Computed values

Formula & Symmetry & Case & Functional & Remark & Result & measured \\
\hline
1T-palladium ditelluride & - & - & DFT-PBEsol & - & atomic volume 23.9 Å3/atom & volume = 23.90 Å³/atom (113 K, diffraction) \\
Al$_3$GaAsSb$_3$ & Cm & - & DFT-PBE & - & electron effective mass 0.05 m_e & - \\
VTiO$_4$ & I4$_1$md & biaxially strained by +2.25% in the (001) plane & DFT-PBE & - & net magnetic moment μ 0.17 Bohr magnetons per atom & - \\
Ga3PSb2 & I-4m2 & - & PET-MAD-S 1.6 (machine-learned potential) & - & atomic volume 25.8 Å3/atom & - \\
ordered MoSe$_{0.5}$S$_{1.5}$ & - & 2D sheet, under an in-plane biaxial strain of +1.6% & DFT-PBE & - & harmonic mean of the directional hole effective masses 2.400 m_e; strain-induced change in total energy 6.801 meV per atom; mean normal membrane stress (tension positive) 2.349 N/m & - \\
chalcopyrite-type LiPN$_2$ & - & biaxially strained by -1% in the (001) plane & PET-MAD-S 1.6 (machine-learned potential) & - & atomic volume 9.2 Å3/atom & unstrained LiPN2 (I-42d): volume = 9.31 Å³/atom (diffraction) \\
InScY$_6$N$_8$ & P2/m & biaxially strained by +0.5% in the (001) plane & DFT-PBE & - & atomic volume 14.2 Å3/atom & - \\
platinum & - & - & DFT-PBE & - & elastic tensor component C$_{44}$ 65.58 GPa; ν$_{VRH}$ 0.396; aggregate compressional wave velocity V$_P$ 3.951 km/s; transverse wave speed c$_T$ in a polycrystalline solid 1.640 km/s; Debye temperature from elastic constants 221.1 K & C44 = 76.5 GPa (single crystal, 300 K), Poisson's ratio = 0.39 (fcc, 293 K), longitudinal speed of sound = 3.96 km/s (polycrystal, 293 K), transverse speed of sound = 1730 m/s (293 K), Debye temperature = 225 K (average value) \\
ordered PbS$_{0.25}$Se$_{0.25}$Te$_{0.5}$ & Pmmm, no. 47 & - & GFN1-xTB (tight binding) & - & atomic volume 27.7 Å3/atom & - \\
Ga4PAs3 & Cm & - & DFT-PBEsol & - & electron effective mass 0.08 m_e & GaP0.25As0.75 (alloy, F-43m): electron mass = 0.15 m_e (5.7e+18 carriers per cm³, 300 K, n-type, reflectivity and Faraday rotation) \\
PtGeNi$_2$Si$_4$ & P2/m & - & DFT-PBE & - & formation energy -0.26 eV per atom & - \\
GaInZnTe$_4$ & C2 & under biaxial strain of +3% in the (001) plane, other dimensions fixed & DFT-r2SCAN & - & electron effective mass 0.13 m_e & - \\
InGaSeTe & R3m & - & PBE+D3(BJ) & - & harmonic mean of the directional hole effective masses 0.123 m_e; G$_{Hill}$ 16.58 GPa; Young's modulus (Voigt–Reuss–Hill average) 41.37 GPa; elastic tensor component C$_{11}$ 69.41 GPa; elastic tensor component C$_{12}$ 19.37 GPa & - \\
RbAu3Se2 & P-3m1 & +3.6% biaxial strain in the (0001) plane & GW (G0W0 from PBE) & - & calculated lowest direct bandgap 2.521 eV & - \\
Pd$_6$Ge$_2$Si & P$\bar{6}$ & - & MACE-MPA-0 (machine-learned potential) & - & lowest ω$_{opt}$(Γ) (< 0 if imaginary) 29.27 cm^-1 & - \\
Al$_2$PtRh & C2/m & - & PET-OMat-S (machine-learned potential) & - & lowest ω$_{opt}$(Γ) (< 0 if imaginary) 99.04 cm^-1 & - \\
ordered InTe$_{0.5}$Se$_{0.5}$ & R3m & - & PET-OMAD-S+D3(BJ) (machine-learned potential) & - & G$_{Hill}$ 15.43 GPa; Young's modulus (Voigt–Reuss–Hill average) 40.11 GPa; elastic tensor component C$_{11}$ 59.65 GPa; elastic tensor component C$_{12}$ 23.34 GPa; elastic tensor component C$_{13}$ 20.74 GPa; elastic tensor component C$_{33}$ 52.47 GPa & - \\
alpha-salt of tartar & P6$_3$/mmc & under uniaxial strain of -1.5% in the [0001] direction & DFT-PBE & - & atomic volume 17.1 Å3/atom & unstrained K2CO3 (P21/c): volume = 15.66 Å³/atom (diffraction) \\
CrOCl & - & sheet & DFT-PBE & - & electron affinity χ 4.75 eV & - \\
L10 CuNi & - & under biaxial strain of +4.5% in the (100) plane, other dimensions fixed & PET-OMAD-S (machine-learned potential) & - & strain-induced change in total energy 50.86 meV per atom; avg. in-plane stress (+ = tension) 15.08 GPa & - \\
Al$_3$Cu$_2$ & P$\bar{3}$m1 & - & DFT-PBEsol & - & DOS within ~0.2 eV of E$_F$ 0.250 states/eV per atom & - \\
ordered Cd$_{0.5}$Zn$_{0.5}$S & P3m1 & biaxially strained by +1.2% in the (0001) plane & AM05 & - & atomic volume 22.4 Å3/atom & - \\
ordered Na$_{0.5}$Li$_{0.5}$S & P3m1 & biaxially strained by +0.75% in the (0001) plane & DFT-PBEsol & - & atomic volume 19.2 Å3/atom & - \\
silicon(IV) oxide & Pna2$_1$ & under uniaxial strain of +1.2% in the [001] direction & PBE+D3(BJ) & doubtful & harmonic mean of the directional hole effective masses 3.917 m_e & - \\
ordered Hf$_{0.25}$Ti$_{0.75}$O$_2$ & P$\bar{4}$m2 & under +6.75% shear between [110] and [001] & MACE-MPA-0 (machine-learned potential) & - & τ 2.959 GPa & - \\
Ge3Si3N8 & Imm2 & -1% biaxial strain in the (001) plane & PET-OMAD-S (machine-learned potential) & - & strain-induced change in total energy 2.841 meV per atom; avg. in-plane stress (+ = tension) -5.048 GPa & - \\
gray arsenic & - & under uniaxial strain of +2.4% in the [1$\bar{1}$00] direction & PBE+D3(BJ) & - & lowest ω$_{opt}$(Γ) (< 0 if imaginary) 145.0 cm^-1 & - \\
4H-germanium & - & initially P63/mmc & DFT-HSE06 & doubtful: the step to a band edge, which was taken from another method's bands, may not hold here & calculated bandgap energy 0.00 eV & - \\
ordered HgS$_{0.5}$Se$_{0.5}$ & P$\bar{4}$m2 & - & Stillinger-Weber (force field) & without LO-TO splitting & highest phonon wavenumber at q = 0 (without LO–TO splitting) 338 cm^-1 & - \\
diindium trioxide & P3$_1$21 & - & DFT-r2SCAN & - & atomic volume 12.3 Å3/atom & In2O3 (R-3c): volume = 12.61 Å³/atom (diffraction) \\
InAl2BN4 & Pm & - & rSCAN & doubtful: it includes the strain energy of another functional's geometry & formation energy -0.84 eV per atom & - \\
antifluorite dilithium selenide & - & - & DFT-PBE & - & low-frequency dielectric constant 8.2 & - \\